| crystal | symmetry | case | theory | remark | result | measured |
|---|---|---|---|---|---|---|
| ilmenite SnTiO₃ | - | 2D slab, layer count 2 | MS2 | - | EA 3.3 eV | - |
| In₆AsSb₅ | P1̄, No. 2 | - | DFT-HSE06 | - | mean density of states in a window of roughly ±0.4 eV centred on E_F 0.469 states/eV per atom | - |
| ZrTi4Mn | C2/m | Ta substituting for Zr, 16.7% Ta | r2SCAN+rVV10 | - | mean density of states in a window of roughly ±0.4 eV centred on E_F 0.889 states/eV per atom | - |
| Sn₃GeTe₄ | Amm2, No. 38 | - | revTPSS | doubtful: it includes the strain energy of another functional's geometry | alloy formation enthalpy from the I4/mmm parent compounds GeTe and SnTe 9.537 meV atom⁻¹ | - |
| hexagonal La2O3 | P-3m1 | - | DFT-HSE06 | - | cell parameter a 3.919 angstrom; c-axis length 6.139 angstrom; calculated density 6.626 g/cm^3; mean NN distance 2.430 angstrom; shortest nearest-neighbor distance 2.356 angstrom | a = 3.93, c = 6.139 Å (powder X-ray diffraction), density = 6.58 g/cm³ |
| Hf3Fe2In | P4/mmm | (101) surface, 11.7 Å film | r2SCAN+rVV10 | - | mean density of states in a window of roughly ±0.2 eV centred on E_F 0.664 states/eV per atom | - |
| Ir₃Ni₅Si₈ | Cm, No. 8 | neutral iridium vacancy (V(Ir)) (6-fold site), 32-atom host supercell, chemical potentials taken from the elemental phases | DFT-r2SCAN | - | energy of formation 2.6 eV | - |
| TiTa₂V₃C₃ | P3m1, No. 156 | tungsten-for-vanadium substitution (W(V)) (site 1 of 3), substituted fraction x = 1/12 | HSEsol | - | mean density of states in a window of roughly ±0.4 eV centred on E_F 0.331 states/eV per atom | - |
| NbCrTe₅ | P2₁/m, No. 11 | - | DFT-PBEsol | - | mean atomic volume 26 Å³/atom | - |
| TaVPt₁₄ | P4/mmm, No. 123 | neutral platinum vacancy (Vac(Pt)) (site 2 of 5), 32-atom simulation cell | DFT-r2SCAN | - | mean outward displacement of first-shell atoms from the defect site -0.034 angstrom; largest host-atom relaxation distance 0.064 angstrom | - |
| Nb₃Ni₅Sb₅(100) surface | C2, No. 5 | 4.6 Å slab | DFT-r2SCAN | - | workfunction 4.4 eV | - |
| Li3AcAsP | C2/m | - | PET-OMat-S (machine-learned potential) | - | formation energy from the elements -1.0 eV per atom | - |